Simulation summary

HSEsol gives YCr$_2$AlO$_6$ (R3, No. 146) a volume of 10.1 Å³ per atom.
r²SCAN+D3(BJ)-ATM predicts that C$_{14}$H$_{12}$Br$_4$ (P$\bar{1}$, No. 2) has a volume of 12.3 Å³ per atom. Experiment gives it a volume of 12.28 Å³/atom (100 K, diffraction).
AM05 predicts that Fe2AlS2 (I4/mmm) has a volume of 15.1 Å³ per atom.
GFN1-xTB (tight binding) gives SnPbGe$_4$Si$_{10}$ (Amm2, No. 38) (+1.5% isotropic strain within the (010) plane) a volume of 24.6 Å³ per atom.
PET-OMat-S (machine-learned potential) predicts that Nb2MoO8 (Cmm2) (at 5 GPa) has a volume of 14.1 Å³ per atom.
vdW-DF-cx predicts that SnGe$_3$ (Imm2, No. 44) has a volume of 26.7 Å³ per atom.
r²SCAN+D3(BJ) gives C$_5$H$_3$Cl$_2$HgI$_2$Bi (C2/c, No. 15) a volume of 22.0 Å³ per atom.
SG4 gives NaLiTa$_2$O$_6$ (R3, No. 146) (R3 ordering, 100% unlike pairs) a volume of 11.4 Å³ per atom.
MACE-MPA-0 (machine-learned potential) gives LiSnNO (Pmmn, No. 59) a volume of 11.1 Å³ per atom.
PBEsol+D3(BJ) gives B$_6$P$_2$AsSb$_3$ (P3m1, No. 156) a volume of 14.9 Å³ per atom.
HSE06 predicts that Cd$_5$Zn$_2$Te$_7$ (R3m, No. 160) has a volume of 33.5 Å³ per atom.
PBEsol predicts that CdSrGeSe₄ (Ama2) has a volume of 27.3 Å³ per atom.
rVV10 predicts that C$_8$H$_{12}$S$_4$ (P$\bar{1}$, No. 2) (at 0.5 GPa) has a volume of 10.5 Å³ per atom.
r²SCAN+rVV10 gives B2 PdAl (+1% strain applied along the [111] axis) a volume of 14.2 Å³ per atom.
r2SCAN gives Cd3ZnS2Te2 (R3m) (+1% biaxial strain in the (0001) plane) a volume of 28.8 Å³ per atom.
LDA predicts that Au$_5$In (P2/m, No. 10) has a volume of 17.2 Å³ per atom.
HISS predicts that Ti$_2$WRuN$_4$ (P$\bar{6}$m2, No. 187) has a volume of 9.7 Å³ per atom.
PBEsol predicts that HfPd$_3$Si$_5$ (Imm2, No. 44) has a volume of 16.7 Å³ per atom.
PBEsol gives In$_2$Ga$_2$Al$_3$As$_7$ (R3m, No. 160) a volume of 24.3 Å³ per atom.
PET-OMat-S (machine-learned potential) gives ZrVCu$_2$Ga$_4$ (P4mm, No. 99) a volume of 15.6 Å³ per atom.
WC predicts that ZnIr$_2$Ge (Fm$\bar{3}$m, No. 225) has a volume of 13.8 Å³ per atom.
Stillinger-Weber (force field) predicts that HgZn$_5$S$_5$Se (P3m1, No. 156) (-2.4% strain applied along the [0001] axis) has a volume of 21.0 Å³ per atom.
r2SCAN gives TiNbCo$_5$Al (Pmm2, No. 25) a volume of 11.9 Å³ per atom.
PBEsol predicts that PrMnTiSn2 (I-4m2) (remark: doubtful) has a volume of 21.9 Å³ per atom.
HSE06 gives Ru$_3$CoNiAl$_5$ (P4mm, No. 99) (at 4 GPa) a volume of 12.3 Å³ per atom.
MACE-MPA-0+D3(BJ) (machine-learned potential) predicts that ordered MgS₀.₂Se₀.₂Te₀.₆ (R3m) (ε_[1-100] = -1.2%, uniaxial) has a volume of 29.3 Å³ per atom.
HSE06 gives Co2MnAl4 (I4mm) (remark: not the ground state; doubtful) a volume of 12.7 Å³ per atom.
PET-OMAD-S (machine-learned potential) predicts that MgCdSe$_2$ (P3m1, No. 156) has a volume of 27.2 Å³ per atom.
HSE06 predicts that MgY$_2$ (I4/mmm, No. 139) has a volume of 29.8 Å³ per atom.
SevenNet-l3i5 (machine-learned potential) gives K$_3$SiH$_7$ (P4/mbm, No. 127) a volume of 16.1 Å³ per atom.
PET-OMat-S (machine-learned potential) predicts that Ti$_5$WCo$_4$ (P4/mmm, No. 123) (at 5 GPa) has a volume of 13.4 Å³ per atom.
CHGNet 0.3.0 (machine-learned potential) predicts that Li4Nb4SO7 (Cm) (+1.5% biaxial strain in the (001) plane) has a volume of 11.1 Å³ per atom.